Computed values

ScInGa2O6(10-10) slab (No. 164), film thickness 8.6 Å by PBEsol => electron affinity 4.50 eV
stibnite antimony trisulfide (No. 62), freestanding sheet, layer count 3 by r²SCAN+rVV10 => calculated smallest direct gap 1.669 eV; vs experiment: bulk Sb2S3 (Pnma): smallest direct gap = 1.72 eV (single crystal, direct, optical absorption)
TaNbAsP (Imm2) by MACE-MPA-0 (machine-learned potential) => volume 16.5 Å³ per atom
Ti3W3C5 (No. 8), vanadium at the Ti position (site 1 of 2), 1 of 9 replaced by PBEsol => substitution energy 1.15 eV
barium zirconate (No. 140), v_{Ba}× center, cell size N_atoms = 30 by PBE => net spin moment of the cell 1.998 μB, largest spin moment on one atom 0.131 μB
HfTiS4(0 1 0) slab (No. 7), film thickness 12.4 Å by PBE => ionization energy 6.19 eV
orthorhombic PtSi (Pnma), (100) surface, 11.1 Å film by revPBE => work function 4.98 eV; vs experiment: PtSi (Pnma): work function = 5.4 eV (300 K)
HfSSe (No. 187), Cl_{Se} center, 1 of 8 replaced by PBE+D3(BJ) => substitution energy -1.06 eV
B2 NiAl (Pm-3m), (110) surface, 4.1 Å film by WC => density of states within about 0.2 eV of the Fermi level 0.740 states/eV per atom
tetragonal chalcocite (copper(I) sulfide), (0 0 1) facet, film thickness 10.4 Å by HSE06 => ionization energy 5.27 eV
CaPb3 (No. 221) by PBE => volume 30.5 Å³ per atom; vs experiment: volume = 29.25 Å³/atom (diffraction)
Ti2GeSi3(1 0 0) slab (No. 5), film thickness 4.2 Å by PBEsol => mean distance to the nearest neighbour 2.466 Å, distance between the film's outermost nuclei 2.455 Å, shortest distance between two atoms 2.410 Å
HfVS4 (No. 12), freestanding sheet, 1L by r²SCAN+D3(BJ) => work function 6.12 eV
Ba2CuO2Te (P4/mmm), neutral Ba vacancy, 24-atom cell by PBE+D3(BJ) => density of states within about 0.4 eV of the Fermi level 0.437 states/eV per atom
Y3ScO6 (No. 146), Hf_{Y} center (site 2 of 3), 1 of 9 replaced by PBE => lattice constant a 5.670 Å, lattice constant c 14.92 Å, mean distance from the doped site to its 6 nearest neighbours 2.147 Å, change in volume per atom -0.899 %
Pt2GeSi, (100)-cut slab, t_film ≈ 7 Å, surface ∥ parent {110}_tet by PBEsol => work function 4.94 eV
In3AuSn(0 1 0) slab (No. 8), film thickness 5.2 Å by MACE-MPA-0 (machine-learned potential) => surface energy 0.44 J/m²
WMo3Se2Te6 (P3m1) by rev-vdW-DF2 => lattice constant a 3.474 Å, lattice constant c 27.63 Å
HfTiN2Cl2 (No. 11) by PET-MAD-S 1.6+D3(BJ) (machine-learned potential) => lowest optical phonon at the zone centre (negative if imaginary) 77.43 cm⁻¹
AuGaTe2 (No. 160) by PBEsol (remark: doubtful: it includes the strain energy of another functional's geometry) => formation energy -0.13 eV per atom
AgTlTe (No. 62) by PBE => volume 28.8 Å³ per atom; vs experiment: volume = 27.63 Å³/atom (diffraction)
epsilon-indium monoselenide (No. 187), freestanding sheet, 1L by HSE06 => electron affinity 4.04 eV; vs experiment: InSe (layered, R3m): electron affinity = 4.45 eV (few layers)
yttrium niobate(0 0 1) slab (No. 13), film thickness 8.0 Å by PBE => mean distance to the nearest neighbour 1.938 Å, distance between the film's outermost nuclei 7.295 Å, shortest distance between two atoms 1.827 Å
Na2PtC2 (No. 164), Cu_{i}× center, pure-element reservoirs, 30-atom supercell by r²SCAN+rVV10 (remark: doubtful) => formation energy 0.77 eV
MgCdTe2(11-20) slab (No. 156), film thickness 6.9 Å by HSE06@PBE => calculated band gap 2.92 eV
TaWSi2C4 (P3m1), neutral C vacancy (next to 3 Ta and 1 W), 32-atom cell by PBEsol => density of states within about 0.4 eV of the Fermi level 0.322 states/eV per atom
ZnCdSiGeO6 (No. 146) by PBE => formation energy -1.64 eV per atom
In2Sb2S3Te3 (Cm), sheet, 2 layers by PBE0@PBE => calculated band gap 1.16 eV
Mo (Im-3m), (111) surface, 6.4 Å film by revPBE => work function 3.28 eV; vs experiment: work function = 4.15 eV (single crystal, (111) face, field emission Fowler-Nordheim slope)
MgHgZnS3(11-20) slab (No. 156), film thickness 7.9 Å by RPBE+U => ionization energy 5.99 eV
TiCoNiAl (No. 99) by PBEsol => density of states within about 0.2 eV of the Fermi level 0.931 states/eV per atom, mean Fermi velocity 2.673 10⁵ m/s
chalcopyrite CuGaTe2 (I-42d), (110) surface, 8.6 Å film by HSE06 => calculated band gap 1.67 eV; vs experiment: bulk CuGaTe2 (I-42d): band gap = 1.2 eV